Compound & Symmetry & Case & experiment & Method & Remark & Result \\
\hline
manganese aluminum fluoride (MnAlF5) & Immm & - & - & LDA & - & magnetic moment 0.71 μ_B/atom \\
ZrSi5C4Ge2 & P3m1 & - & - & SevenNet-0 (machine-learned potential) & without LO-TO splitting & ω_max(Γ) 814 1/cm \\
CrMoB8 & C2/m & - & - & GGA-PBEsol & - & mean distance d_avg of the 12 nearest atoms from the Mo site 2.249 angstrom \\
In3AsSb2 & I-4m2 & - & - & SCAN & - & E_f -0.21 eV atom⁻¹ \\
barium zirconium lead oxide (Ba2ZrPbO6) & I4/m & under biaxial strain of +0.8% in the (001) plane & - & HSE06@PBE & - & calculated electronic band gap 3.80 eV \\
SnCSiO6 & P2 & - & - & SevenNet-l3i5 (machine-learned potential) & - & volume per atom 13.6 Å^3/atom \\
lead iron niobium oxide (Pb2FeNbO6) & P4/mmm & under biaxial strain of +0.8% in the (001) plane & unstrained PbNb0.5Fe0.5O3 (alloy, rhombohedral perovskite, R3m): density 8.47 g/cm³ (ceramic, 298 K, X-ray density, X-ray diffraction) & r²SCAN & - & lattice parameter a 4.018 angstrom; unit cell dimension c 8.025 angstrom; ρ_calc 8.447 g/cm³; ⟨dNN⟩ 2.127 angstrom; smallest first-neighbour distance of iron 2.009 angstrom; first-shell Fe bond distance (max.) 2.049 angstrom \\
hafnium rhodium germanide (HfRhGe) & P-62m & - & - & SevenNet-0 (machine-learned potential) & - & volume per atom 16.7 Å^3/atom \\
CSi7 & Amm2 & -1.2% biaxial strain in the (100) plane & - & GGA-PBEsol & - & density of states N(E) averaged over approximately EF ± 0.2 eV 0.116 states/eV per atom; total energy per atom referenced to zero strain 3.386 meV atom⁻¹; half-trace of the in-plane stress tensor (compression negative) -2.638 GPa \\
platinum zirconium sulfide (PtZrS4) & - & ultrathin sheet & - & GGA-PBEsol & - & ⟨dNN⟩ 2.438 angstrom; thickness t measured between outermost atomic centres 3.231 angstrom; lattice parameter a 3.583 angstrom; cell length b 11.80 angstrom; mean distance d_avg of the 6 nearest atoms from the Pt site 2.394 angstrom \\
intermetallic TiMo5 & P4/mmm & under uniaxial strain of +2% in the [100] direction & - & CHGNet 0.3.0 (machine-learned potential) & - & total energy per atom referenced to zero strain 2.726 meV atom⁻¹; uniaxial stress σ (positive in tension) 2.761 GPa \\
Tl3ClBr2 & P-6m2 & - & - & PET-OMat-S (machine-learned potential) & without LO-TO splitting & ω_max(Γ) 129 1/cm \\
zirconium sulfide (ZrS2) & Fm-3m & - & - & r²SCAN & doubtful: the gap is so narrow that the bands may be crossed or inverted & calculated direct band gap 0.168 eV \\
B2 TiRu & Pm-3m & -1.2% uniaxial strain along [110] & unstrained TiRu (Pm-3m): volume 14.47 Å³/atom (diffraction) & GGA-PBE & - & volume per atom 14.5 Å^3/atom \\
hafnium tantalum niobium nitride (HfTaNb4N6) & Pm & uniaxially strained by -3.6% along [010], zero transverse strain & - & r²SCAN & - & density of states N(E) averaged over approximately EF ± 0.4 eV 0.266 states/eV per atom; total energy per atom referenced to zero strain 28.85 meV atom⁻¹; uniaxial stress σ (positive in tension) -24.36 GPa \\
Ge5Si & P-3m1 & -1% biaxial strain in the (0001) plane & - & GGA-PBEsol & - & lowest Γ-point phonon frequency excluding acoustic modes (imaginary reported as negative) 39.24 1/cm \\
scandium yttrium nitride (Sc3Y2N5) & I4/mmm & - & - & PET-OMAD-S (machine-learned potential) & - & lowest Γ-point phonon frequency excluding acoustic modes (imaginary reported as negative) 126.4 1/cm \\
GaAl2B3As6 & P3m1 & - & - & HSEsol & - & calculated electronic band gap 0.87 eV \\
Cu3Cl2Br & Immm & - & - & GFN1-xTB (tight binding) & without LO-TO splitting & ω_max(Γ) 222 1/cm \\
CsCl-type HgMn & - & - & formation enthalpy -1 kcal/mol, or -0.0217 eV/atom & GGA-PBEsol & - & E_f 0.27 eV atom⁻¹ \\
GaAl6As6Bi & R3m & - & - & GGA-PBE & - & calculated electronic band gap 0.00 eV \\
BiNbP2I2 & P2/m & fixed InNbP2I2 cell & - & PBE+D3(BJ) & - & ⟨dNN⟩ 2.618 angstrom; mean distance d_avg of the 4 nearest atoms from the Bi site 2.721 angstrom \\
vanadium hafnium tantalum carbide (V3Hf2Ta3C8) & Pm & - & - & PET-OMAD-S (machine-learned potential) & - & E_f -0.66 eV atom⁻¹ \\
intermetallic AlCu & P4/mmm & - & - & MACE-MPA-0 (machine-learned potential) & - & lowest Γ-point phonon frequency excluding acoustic modes (imaginary reported as negative) 190.3 1/cm \\
LaBi & Fm-3m & - & - & GGA-PBE & - & density of states N(E) averaged over approximately EF ± 0.2 eV 0.139 states/eV per atom; Voigt–Reuss–Hill shear modulus 26.31 GPa; Hill-averaged Young's modulus 66.69 GPa; c11 116.5 GPa; c12 13.41 GPa; c44 16.18 GPa \\
tantalum niobium carbide (TaNbC2) & C2/m & uniaxially strained by +1.6% along [001], zero transverse strain & - & GGA-PBEsol & - & calculated electronic band gap 0.00 eV \\
AuO2 & Fm-3m & - & - & GGA-PBEsol & doubtful: it includes the strain energy of another functional's geometry & ΔE (vs. Cmcm phase) 233.1 meV atom⁻¹ \\
tin germanide (SnGe7) & P3m1 & - & - & SevenNet-0 (machine-learned potential) & - & volume per atom 25.4 Å^3/atom \\
intermetallic Be2Ir4GaAl & R-3m & under biaxial strain of +0.8% in the (0001) plane & - & GGA-PBEsol & - & density of states N(E) averaged over approximately EF ± 0.2 eV 0.272 states/eV per atom; total energy per atom referenced to zero strain 2.024 meV atom⁻¹; half-trace of the in-plane stress tensor (compression negative) 3.437 GPa \\
CaNiSi2O6 clinopyroxene & - & - & - & PBE+U & - & highest spin magnetic moment among all atomic sites 1.810 Bohr magnetons \\
niobium tungsten oxide (NbWO4) & I-4m2 & under biaxial strain of +1.6% in the (001) plane & - & MS2 & - & calculated electronic band gap 0.00 eV \\
magnesium beryllium nitride (MgBe2N2) & P-3m1 & - & volume 7.70 Å³/atom (diffraction) & LDA & - & volume per atom 7.3 Å^3/atom \\